First-principles data

## body-centered cubic V, uniaxial strain ∥ [111]: +1.5%
HISS results
theoretical bandgap: 0.00 eV
experimental value: unstrained V (Im-3m): band gap = 0 eV (a metal, no gap)

## BiMoN3 (Ama2)
hybrid DFT (HSE06) results
theoretical bandgap: 1.32 eV